{"compound": "trigonal Fe1 Mo2 (11-20) surface", "space_group": "P-3m1", "system": "thickness t = 4.3 Å", "method": "PBEsol", "WF [eV]": 4.69}
{"compound": "WC-type NbN", "space_group": "P-6m2", "system": "(11-20) surface, 5.9 Å film", "experimental value": "NbN (phase not stated): work function = 3.92 eV", "method": "LDA", "WF [eV]": 4.28}
{"compound": "C49 ZrSi2 (001) surface", "system": "thickness t = 7.4 Å", "experimental value": "ZrSi2 (Cmcm): work function = 3.9 eV (approximate mid-value of reported values)", "method": "r²SCAN", "WF [eV]": 4.36}
{"compound": "trigonal Al2 Co1 (11-20) surface", "space_group": "P-3m1", "system": "thickness t = 5.5 Å", "method": "PBEsol", "WF [eV]": 4.29}
{"compound": "Ge1 Ni2 Si1", "system": "(001) film, thickness: approx. 12 Å, indexing: ordered cell, substitution: Ti for outermost Ge", "method": "PBE", "WF [eV]": 3.83}
{"compound": "monoclinic Ni3 Sn4 (001) surface", "space_group": "C2/m", "system": "thickness t = 15.0 Å", "method": "r²SCAN", "WF [eV]": 4.37}
{"compound": "hexagonal C3 Ga3 Sc1 (11-20) surface", "space_group": "P-6m2", "system": "thickness t = 3.4 Å", "method": "PBEsol", "WF [eV]": 3.92}
{"compound": "orthorhombic Cu1 Sn4 (110) surface", "space_group": "Ccce", "system": "thickness t = 8.5 Å", "method": "PBE", "WF [eV]": 4.04}
{"compound": "β-SbO2 (110) surface", "space_group": "C2/c", "system": "thickness t = 7.9 Å", "method": "PBE+D3(BJ)", "WF [eV]": 6.28}
{"compound": "FeB-type HfSi (100) surface", "system": "thickness t = 6.8 Å", "method": "PBEsol", "WF [eV]": 2.95}
{"compound": "tetragonal Ca3 Hg2 (100) surface", "space_group": "P4/mbm", "system": "thickness t = 16.7 Å", "method": "PBEsol", "WF [eV]": 3.05}
{"compound": "alpha-Ti (11-20) surface", "system": "thickness t = 10.3 Å", "experimental value": "Ti (P63/mmc): work function = 4.1 eV (photoelectric)", "method": "PBEsol", "WF [eV]": 2.61}
{"compound": "CsCl-type MgRh (110) surface", "space_group": "Pm-3m", "system": "thickness t = 13.1 Å", "method": "PBE", "WF [eV]": 4.26}
{"compound": "trigonal Cd3 S1 Se2 (10-10) surface", "space_group": "P-3m1", "system": "thickness t = 10.2 Å", "method": "PBEsol", "WF [eV]": 4.49}
{"compound": "cubic In1 Pd3 (111) surface", "space_group": "Pm-3m", "system": "thickness t = 9.1 Å", "method": "r²SCAN", "WF [eV]": 4.74}
{"compound": "orthorhombic C1 Mo2 N1 Ti2 (100) surface", "space_group": "Imm2", "system": "thickness t = 4.2 Å", "method": "PBE", "WF [eV]": 3.78}
{"compound": "cubic Ni1 S1 (001) surface", "space_group": "Fm-3m", "system": "thickness t = 18.6 Å", "method": "LDA", "WF [eV]": 5.41}
{"compound": "Ga1 In1 Te2", "system": "Ge_Ga center in a sheet, dopant: Ge, 25%", "method": "MS2", "remark": "doubtful", "WF [eV]": 4.30}
{"compound": "monoclinic Os1 S1 Sb1 (001) surface", "space_group": "P21/c", "system": "thickness t = 8.7 Å", "method": "HSE06", "WF [eV]": 4.79}
{"compound": "hexagonal N2 Sn1 Zn1 (11-20) surface", "space_group": "P-6m2", "system": "thickness t = 5.4 Å", "experimental value": "N2 Sn1 Zn1 (Pna21): work function = 4.04 eV (film, (001) face, UPS)", "method": "PBE+D3", "WF [eV]": 4.57}
{"compound": "cubic Mo1 Nb1 (110) surface", "space_group": "Pm-3m", "system": "thickness t = 11.4 Å", "method": "RPBE", "WF [eV]": 3.97}
{"compound": "rhombohedral Mn1 P1 Se3", "space_group": "R-3", "system": "sheet, layer count 2", "method": "RPBE", "remark": "not the ground state", "WF [eV]": 4.68}
{"compound": "rhombohedral N1 Ru2 (11-20) surface", "space_group": "R-3m", "system": "thickness t = 5.4 Å", "method": "PBEsol", "WF [eV]": 5.65}
{"compound": "hexagonal VSi2 (0001) surface", "system": "thickness t = 10.6 Å", "experimental value": "VSi2 (P6222): work function = 3.2 eV (298 K)", "method": "PBEsol", "WF [eV]": 4.19}